DFT results

orthorhombic Nb<sub>4</sub>Mo<sub>3</sub>Ir in #47; DFT-HSE06 (remark: without LO-TO splitting); top optical phonon: 263 cm⁻¹
orthorhombic RuIrNi<sub>2</sub>Al<sub>4</sub> in #25; MACE-MPA-0 (machine-learned potential) (remark: doubtful: the cell is unstable against strain in DFT); bulk modulus: 193 GPa
tetragonal LaAgN in #129; optPBE-vdW; bulk modulus: 87 GPa
triclinic CdScAlSe<sub>3</sub>Te in #1; DFT-PBEsol; lowest optical phonon at the zone centre (negative if imaginary): 46.28 cm⁻¹; mean electronic relative permittivity: 7.256; long-wavelength refractive index (mean over directions): 2.694
rhombohedral Cd<sub>3</sub>Zn<sub>2</sub>Se<sub>2</sub>Te<sub>3</sub> in #160, +1.5% biaxial strain in the (0001) plane, other dimensions held; PET-OMat-S (machine-learned potential); lowest optical phonon at the zone centre (negative if imaginary): 24.56 cm⁻¹
YAl2 in P6/mmm, -1% biaxial strain in the (0001) plane; DFT-HSE06; calculated band gap: 0.00 eV [experiment: unstrained YAl2 (Fd-3m): band gap = 0 eV (a metal, no gap)]
double perovskite Sr2AlTaO6 in Fm-3m; DFT-r2SCAN; energy of formation: -3.41 eV per atom
monoclinic RbNaGe<sub>2</sub>H<sub>6</sub> in #6; DFT-r2SCAN; lowest optical phonon at the zone centre (negative if imaginary): 57.66 cm⁻¹; mean electronic relative permittivity: 3.356; long-wavelength refractive index (mean over directions): 1.832
In4P2NSb in P3m1; PET-OMat-S (machine-learned potential); shear modulus (Hill average): 21.26 GPa; Young's modulus (Hill average): 56.36 GPa; elastic constant C11: 77.06 GPa; elastic constant C12: 38.90 GPa; elastic constant C13: 36.98 GPa; elastic constant C33: 108.9 GPa
CdI2-type VTe<sub>2</sub>, +6.75% shear strain between [1-100] and [11-20]; DFT (LDA); calculated band gap: 0.00 eV
cubic Rb<sub>2</sub>MgCdF<sub>6</sub> in #225, +2.25% biaxial strain in the (001) plane; HSE06+BSE; binding energy of the lowest direct exciton: 1.673 eV; energy of the lowest bright exciton: 5.958 eV; refractive index at 589 nm with excitons: 1.552
tetragonal BeS in #136, -0.5% uniaxial strain along [001]; TASK; calculated smallest direct gap: 5.199 eV
trigonal K<sub>3</sub>YNb<sub>2</sub>O<sub>8</sub> in #164; AM05; mean electron mass: 0.99 electron masses
trigonal Sc<sub>2</sub>CdGa<sub>3</sub> in #156; PET-OMat-S (machine-learned potential); elastic constant C44: 56.34 GPa; Poisson's ratio (Hill average): 0.251; longitudinal speed of sound in a polycrystal: 4.747 km/s; transverse speed of sound in a polycrystal: 2.736 km/s; elastic Debye temperature: 337.6 K
CaThBr6 in C2/m; r2SCAN+D3(BJ); lowest optical phonon at the zone centre (negative if imaginary): 28.13 cm⁻¹
tetragonal Na<sub>2</sub>AlGaS<sub>4</sub> in #121; SevenNet-l3i5+D3(BJ) (machine-learned potential); lowest optical phonon at the zone centre (negative if imaginary): 77.66 cm⁻¹
tetragonal WAgGa in #129; DFT-r2SCAN; resistivity times mean free path, ρλ (along c): 35.98 10⁻¹⁶ Ω m²
tetragonal Al<sub>4</sub>N<sub>2</sub>PAs in #121; WC; density of states within about 0.4 eV of the Fermi level: 0.179 states/eV per atom
Cd3Se2Te in P3m1, -1.5% biaxial strain in the (0001) plane; DFT-PBEsol (remark: without LO-TO splitting); top optical phonon: 194 cm⁻¹
Mg6SO3Se2 in P1, at 6 GPa; DFT (LDA); calculated band gap: 2.73 eV
monoclinic Li<sub>2</sub>Ta<sub>3</sub>Nb<sub>3</sub>O<sub>16</sub> in #5; DFT-r2SCAN; static permittivity: 28.5
tetragonal FePt<sub>4</sub>Ni<sub>4</sub> in #139; DFT-r2SCAN; elastic constant C13: 182.5 GPa; elastic constant C33: 332.7 GPa; elastic constant C44: 132.6 GPa; largest spin moment on one atom: 3.363 μB; Poisson's ratio (Hill average): 0.308; longitudinal speed of sound in a polycrystal: 4.925 km/s
Pb2Sn2TeS2Se in Cm; DFT-HSE06; energy of formation: -0.43 eV per atom
CdZnSSe in Pmm2; DFT-r2SCAN; lowest optical phonon at the zone centre (negative if imaginary): 61.86 cm⁻¹; mean electronic relative permittivity: 6.007; mean lattice thermal conductivity at 300 K: 9.475 W/(m K); mean lattice thermal conductivity at 300 K with a single isotope of each element: 9.746 W/(m K); long-wavelength refractive index (mean over directions): 2.451